Simulation summary

CaAgSCl (R3̄m) by HSE06+D3 → average volume per atom 23 Å³/atom
ZrVMo (P3m1) by PET-OMAD-S (machine-learned potential) → average volume per atom 16 Å³/atom
ordered Cd₀.₅Hg₀.₅MnTe₂ (P3m1) by PET-OMat-S (machine-learned potential) (remark: not the ground state) → average volume per atom 34 Å³/atom
monoclinic NiP2 (C2/c) by GAM → average volume per atom 15 Å³/atom; vs observed: volume 14.50 Å³/atom (diffraction)
L12 Pt₃Ga by DFT (PBEsol) → average volume per atom 15 Å³/atom; vs observed: Pt3Ga (P4/mbm): volume 14.76 Å³/atom (diffraction)
TaNbGe (Fmmm), +1% uniaxial strain along [001] by SevenNet-0 (machine-learned potential) → average volume per atom 17 Å³/atom
Mn₂C (I4/mcm) by r2SCAN meta-GGA → average volume per atom 9 Å³/atom
TiNb2Mo3 (Cmmm) by r2SCAN+D3(BJ)+SOC → average volume per atom 16 Å³/atom
CdSnZn2Te4 (C2/m) by DFT (PBEsol) → average volume per atom 26 Å³/atom
WIr₂Si₂ (P3̄m1) by vdW-DF-cx → average volume per atom 15 Å³/atom
MgY₂ (P4/mmm) by PET-MAD-S 1.6 (machine-learned potential) → average volume per atom 30 Å³/atom
BaAuCuGe₂ (I4̄m2) by LAK → average volume per atom 23 Å³/atom
Cs₃Ga₃Sb₂AsH₃ (R3) by optB88-vdW → average volume per atom 28 Å³/atom
RuC₄O₄ (ruthenium tetracarbonyl) (Ibam) by r2SCAN+rVV10+SOC → average volume per atom 15 Å³/atom; vs observed: RuC4O4 (P21/c): volume 15.33 Å³/atom (100 K, diffraction)
ScInAl2N4 (R-3m), at 10 GPa by PET-OMat-S+D3(BJ) (machine-learned potential) → average volume per atom 10 Å³/atom
Lu2Si2O7 (C2/m), -3% biaxial strain in the (100) plane by PBEsol+D3(BJ) → average volume per atom 12 Å³/atom; vs observed: unstrained Lu2Si2O7 (C2/m): volume 12.51 Å³/atom (293 K, diffraction)